Computed values

Experimentally, Ag (Fm-3m) has a volume of 16.87 Å³/atom (diffraction). At the PBEsol+D3 level, Ag in Im-3m shows a cell volume per atom of 16 Å³/atom. At the r2SCAN level, CdMgTeSe in P4mm, #99 (2:2 superlattice) shows a cell volume per atom of 25 Å³/atom.